Computed values

| compound | space group | case | method | remark | result | measured |
|---|---|---|---|---|---|---|
| Cu2H2OS | Pm, no. 6 | -0.8% equibiaxial strain in (001) | DFT (PBE) | - | a-axis lattice constant 4.259 Å; unit-cell edge length b 3.730 Å; lattice constant c 4.468 Å; density 4.145 g/cc; average nearest-neighbor distance 1.486 Å; min. Cu–1NN distance 2.001 Å | - |
| ZnCdGeSiO6 | R3, no. 146 | uniaxial strain ∥ [0001]: +1% | r2SCAN meta-GGA | - | a-axis lattice constant 4.945 Å; lattice constant c 14.56 Å; density 6.049 g/cc; average nearest-neighbor distance 1.866 Å; min. Ge–1NN distance 1.855 Å; maximum first-shell bond length around germanium 1.960 Å | - |
| FeRhSi | Pnma, no. 62 | - | DFT (PBE) | - | magnetic moment 0.8 Bohr magnetons per atom | - |
| AlGa2PAs2 | Imm2, no. 44 | - | DFT (PBEsol) | - | wavenumber of the lowest-lying optical phonon at the Brillouin zone centre (negative if imaginary) 76.50 cm⁻¹ | - |
| lanthanum hexaboride | Pm-3m, no. 221 | 6 GPa | DFT-LDA | without LO-TO splitting | highest phonon wavenumber at q = 0 (without LO–TO splitting) 1347 cm⁻¹ | LaB6 (Pm-3m) at ambient pressure: highest zone-centre phonon = 1258 cm⁻¹ (single crystal, A1g mode, highest of the Raman-active modes, Raman scattering) |
| KNbO3 | Pm-3m | +2.25% biaxial strain in the (001) plane | PET-OMAD-S (machine-learned potential) | - | strain energy 16.40 meV per atom; average in-plane normal stress (+ tensile, − compressive) 8.745 GPa | - |
| AgCuAl2 | Cm | - | SevenNet-0 (machine-learned potential) | - | wavenumber of the lowest-lying optical phonon at the Brillouin zone centre (negative if imaginary) 89.93 cm⁻¹ | - |
| TaWC | P3m1, no. 156 | - | PET-OMat-S (machine-learned potential) | - | formation energy from the elements -0.4 eV atom⁻¹ | - |
| In3PAs2 | P3m1 | - | GFN1-xTB (tight binding) | - | shear modulus (VRH average) 16.56 GPa; VRH-averaged elastic modulus E 45.33 GPa; c11 83.14 GPa; c12 46.41 GPa; c13 41.90 GPa; c33 90.67 GPa | - |
| wurtzite zinc monosulfide | P63mc, no. 186 | +1.5% equibiaxial strain in (10-10) | GW (G0W0 from PBE) | - | calculated smallest direct gap 3.209 eV | unstrained ZnS (2H, P63mc): band gap = 3.91 eV (2 K, gap at Gamma) |
| C | Fd-3m | - | DFT-LDA | - | ΔE relative to R-3m (form 1) -12.56 meV per atom; shear modulus (VRH average) 550.6 GPa; VRH-averaged elastic modulus E 1183 GPa; ν_H 0.074; Vickers hardness H_V from an empirical formula 83.15 GPa | shear modulus = 535.7 GPa (295 K, Voigt-Reuss-Hill average of measured elastic constants), Young's modulus = 1000 GPa (diamond, type IIa), Poisson's ratio = 0.07 (diamond, 298 K), Knoop hardness = 7000 kgf/mm² (diamond, 298 K) |
| Fe3Ni3O8 | Imm2 | +0.8% uniaxial strain along [001] | DFT (PBEsol) | doubtful | magnetic moment 0.4 Bohr magnetons per atom | - |